Computed values

crystal & symmetry & case & method & remark & result & experimental value \\
\hline
In6N4PAs & P3m1, #156 & - & GGA-PBEsol & - & Voigt–Reuss–Hill shear modulus 34.72 GPa; Young's modulus (Voigt–Reuss–Hill average) 92.85 GPa; elastic stiffness coefficient c11 141.9 GPa; elastic stiffness coefficient c12 72.48 GPa; elastic stiffness coefficient c13 65.40 GPa; elastic stiffness coefficient c33 166.1 GPa & - \\
Cu2CdSiSSe3 & Cm, #8 & - & PET-OMat-S (machine-learned potential) & - & lowest zone-center optical phonon frequency (negative if imaginary) 42.93 cm⁻¹ & - \\
HfN & P6_3/mmc, #194 & relaxed from P63/mmc & MACE-MPA-0 (machine-learned potential) & - & atomic volume 11.7 A^3/atom & HfN (Fm-3m): volume 11.53 Å³/atom (diffraction) \\
Sc2BiSbO8 & Cmmm, #65 & - & r²SCAN+rVV10 & - & hole conductivity effective mass (directional harmonic mean) 1.678 m₀ & - \\
Nb2CrMn3Ni6 & C2/m, #12 & - & GGA-PBEsol & doubtful & atomic volume 11.8 A^3/atom & - \\
Ba2La2O5 & P2_1/c, #14 & (001) plane strained biaxially by +1.5% & evGW0@r²SCAN & - & calculated band-gap energy 5.81 eV & - \\
low-temperature orthorhombic La2CuO4 & - & (001) biaxial strain, ε∥ = +2%, ε⊥ = 0 & r2SCAN meta-GGA & - & density of states N(E) averaged over approximately EF ± 0.4 eV 0.143 states/eV per atom; E_strain 10.22 meV/atom; average in-plane stress (tensile positive) 6.085 GPa & - \\
Pb3Sn3S4Se2 & P3m1, #156 & [11-20] axis strained uniaxially by -2% & GGA-PBEsol & - & E_strain 1.928 meV/atom; axial stress under uniaxial loading (tensile positive) -1.205 GPa & - \\
SrCuGe & P6_3/mmc, #194 & - & r2SCAN meta-GGA & - & density of states N(E) averaged over approximately EF ± 0.2 eV 0.732 states/eV per atom; Voigt–Reuss–Hill shear modulus 29.05 GPa; Young's modulus (Voigt–Reuss–Hill average) 74.81 GPa; elastic stiffness coefficient c11 108.8 GPa; elastic stiffness coefficient c12 62.19 GPa; elastic stiffness coefficient c13 27.52 GPa & - \\
C6H12N2PdS4 & P-1, #2 & under 4.5 GPa pressure & DD-r²SCANH & - & calculated minimum direct band gap 4.157 eV & - \\
PtPd3Te2Se6 & P1, #1 & - & r2SCAN meta-GGA & - & calculated band-gap energy 0.00 eV & - \\
C4H12Br2CuN20 & P4nc, #104 & keeping the C4H12Cl2CuN20 lattice & r²SCAN+D3(BJ) & - & nearest-neighbor distance averaged over all atoms 1.234 Å; mean distance between the Br site and its first-shell neighbors 2.551 Å & - \\
Ca2Co2SiN & Immm, #71 & (010) plane strained biaxially by -0.5% & r2SCAN meta-GGA & - & unit-cell parameter a 3.713 Å; lattice parameter b 6.033 Å; c-axis length 8.756 Å; crystal density 4.066 g/cc; nearest-neighbor distance averaged over all atoms 2.075 Å; distance from silicon to the closest atom in its first coordination shell 2.249 Å & - \\
InGaCl6 & C2 & - & r²SCAN+D3(BJ) & doubtful & electron band mass 0.57 m₀ & - \\
CoPt3Ni4 & P4/mmm, #123 & - & SevenNet-l3i5 (machine-learned potential) & - & bulk elastic modulus 218 GPa & - \\
Zr2RuSi2 & Immm & - & GGA-PBEsol & - & formation enthalpy -0.97 eV/atom & - \\
Hf2CoSi2 & C2/m, #12 & - & SevenNet-0 (machine-learned potential) & - & bulk elastic modulus 169 GPa & - \\
Cs2TeO2F4 & I4/mmm, #139 & under 3 GPa pressure & SevenNet-0 (machine-learned potential) & - & atomic volume 19.8 A^3/atom & - \\
CrTi2NbN4 & Cm, #8 & magnetic ordering: 120° spiral & GGA-PBEsol & - & atomic volume 9.4 A^3/atom & - \\
Mg2Y2Rh4SnSi3 & C2/m, #12 & - & HSE06 hybrid DFT & - & calculated band-gap energy 0.00 eV & - \\
Ca2HfTiO6 & I4/m, #87 & under 6 GPa pressure & GLLB-SC & doubtful & hole conductivity effective mass (directional harmonic mean) 0.889 m₀ & - \\
Al2SnSe & I-42d, #122 & under 4 GPa pressure & r2SCAN meta-GGA & - & atomic volume 25.1 A^3/atom & - \\
Y5BSe4 & I4/m, #87 & - & MACE-MPA-0 (machine-learned potential) & - & Voigt–Reuss–Hill shear modulus 45.45 GPa; Young's modulus (Voigt–Reuss–Hill average) 112.8 GPa; elastic stiffness coefficient c11 135.6 GPa; elastic stiffness coefficient c12 39.91 GPa; elastic stiffness coefficient c13 27.56 GPa; elastic stiffness coefficient c33 197.4 GPa & - \\
AgRh7 & R-3m, #166 & - & r2SCAN meta-GGA & - & crystal density 12.13 g/cc; nearest-neighbor distance averaged over all atoms 2.677 Å; unit-cell parameter a 2.708 Å; c-axis length 53.55 Å; avg. NN distance at the Rh site (12 neighbors) 2.707 Å & - \\